Within HSE06 hybrid DFT, tetragonal La<sub>2</sub>O<sub>2</sub>Si (I4/mmm) (remark: without LO-TO splitting) is found to have a highest optical phonon frequency at Γ of 473 cm⁻¹.
Within BEEF-vdW, orthorhombic Fe<sub>3</sub>MnPdPt<sub>5</sub> (Pmm2) (remark: not the ground state) is found to have a volume per atom of 14.8 Å^3/atom.
Cu2MnSiSSe3 (Cm) was studied in GGA-PBEsol, where its volume per atom equals 20.2 Å^3/atom.
Within r2SCAN meta-GGA, Fe6InGe (P4/mmm) (on the lattice of Fe6AlGe) is found to have a calculated energy band gap of 0.00 eV.
Within AM05, TaCo4Al5 (P4/mmm) (+0.5% biaxial strain in the (001) plane) is found to have a density of states within about 0.2 eV of the Fermi energy of 0.512 states/eV per atom.
Within r2SCAN meta-GGA, monoclinic PS<sub>2</sub>Sc<sub>3</sub> (C2/c) is found to have a volume per atom of 18.2 Å^3/atom.
Within r2SCAN meta-GGA, tetragonal Pt<sub>4</sub>S (P-42<sub>1</sub>c) (at p = 5 GPa) is found to have a density of states within about 0.2 eV of the Fermi energy of 0.469 states/eV per atom.
Within r2SCAN meta-GGA, triclinic Nb<sub>7</sub>Ta<sub>4</sub> (P-1) (at p = 12 GPa) is found to have a d<sub>max</sub> from Ta to its first coordination shell of 2.829 Å and a ΔV/V of -5.661 %.
Within PET-OMat-S (machine-learned potential), orthorhombic Ge<sub>2</sub>HfO<sub>8</sub>Ti (Imm2) is found to have a volume per atom of 10.8 Å^3/atom.
trigonal AlNi<sub>4</sub>Ti<sub>2</sub>Zn (P-3m1) was studied in SevenNet-0 (machine-learned potential), where its lowest optical-branch frequency at the BZ center (negative for an imaginary mode) equals 63.06 cm⁻¹.
In experiments on unstrained YTaO4 (P2/c), the volume is 12.21 Å³/atom (diffraction). Within r2SCAN meta-GGA, orthorhombic yttrium orthotantalate (YTaO<sub>4</sub>) (Cmc2<sub>1</sub>) (-3% uniaxial strain parallel to [001]) is found to have a volume per atom of 12.9 Å^3/atom.
Within HSE06 hybrid DFT, orthorhombic Nb<sub>11</sub>W (Immm) (+0.75% uniaxial strain parallel to [010]) is found to have a density of states within about 0.4 eV of the Fermi energy of 1.107 states/eV per atom.
Within r2SCAN meta-GGA, orthorhombic GeO<sub>4</sub>Si (Cmmm) is found to have a G<sub>H</sub> of 182.2 GPa, a modulus of elasticity (Hill average) of 449.6 GPa, a S-wave velocity of the polycrystalline material of 5.845 km s⁻¹ and a Debye temperature (elastic) of 943.1 K.
Within r2SCAN meta-GGA, orthorhombic Hf<sub>2</sub>NPd (Cmcm) is found to have an E<sub>form</sub> of -1.27 eV/atom.
tetragonal Cd<sub>2</sub>Pb<sub>2</sub>Se<sub>5</sub>Sn (I4mm) was studied in TPSS (remark: doubtful: it includes the strain energy of another functional's geometry), where its E<sub>form</sub> equals -0.52 eV/atom.
trigonal LaO<sub>6</sub>PtSb (P-31m) was studied in HSE06+BSE (remark: doubtful), where its ground-state direct-exciton binding energy equals 0.771 eV.